Computed values

| crystal | space group | system | functional | result | measured |
|---|---|---|---|---|---|
| LaFe2SiC | Cmcm | - | DFT-r2SCAN | density 6.40 g/cm³; energy relative to competing phases 82 meV per atom; cohesive energy 5.40 eV atom⁻¹; total DOS at the Fermi energy 0.39 per eV per atom | - |
| SrSi₂ (strontium disilicide) | Pnma, #62 | - | DFT-HSE06 | computed Eg^dir 1.25 eV; bandgap calculated with spin–orbit coupling (SOC) 1.05 eV | SrSi2 (P4132): smallest direct gap = 0.04 eV (polycrystal, interband onset in infrared optical conductivity), band gap = 0.04 eV (infrared optical conductivity) |
| Cu3GeSi2O9 | Pmma | - | r2SCAN+U | incompressibility 50 GPa | - |
| CrMo₄O₁₅ | P1, #1 | - | r2SCAN+rVV10 | shear modulus 33.1 GPa; modulus of elasticity 79.1 GPa | - |
| Cu₃MoO₃ | C2/m, #12 | non-spin-polarized | DFT-r2SCAN | mean atomic volume 12.9 Å³ per atom | - |
| Al₃La₄O₁₈Sr₂Ti₂W | P1̄, #2 | - | DFT-HSE06 | computed bandgap energy 1.14 eV | - |
| AlNb₂Ti | F4̄3m, #216 | - | DFT-r2SCAN | mean atomic volume 17.1 Å³ per atom | - |
| MoNi₂O₅ | P1, #1 | - | r2SCAN+U | computed Eg^dir 0.80 eV | - |
| MnMo | Fd3̄m, #227 | - | DFT-r2SCAN | maximum local magnetic moment 3.27 μ_B; magnetisation μ0M 0.00 T; modulus of the electron spin polarization P(EF) 0.00 %; energy by which FM order is favored over the best competing order -247 meV per magnetic atom | - |
| Mn3FeV2F12 | P2 | - | r2SCAN+U | ΔHf -2.86 eV atom⁻¹ | - |
| Cs4GeSi3 | P-43n | - | DFT-r2SCAN | ΔHf -0.20 eV atom⁻¹ | - |
| InLiMn₂ | F4̄3m, #216 | - | DFT-r2SCAN | shear modulus 42 GPa; modulus of elasticity 102 GPa | - |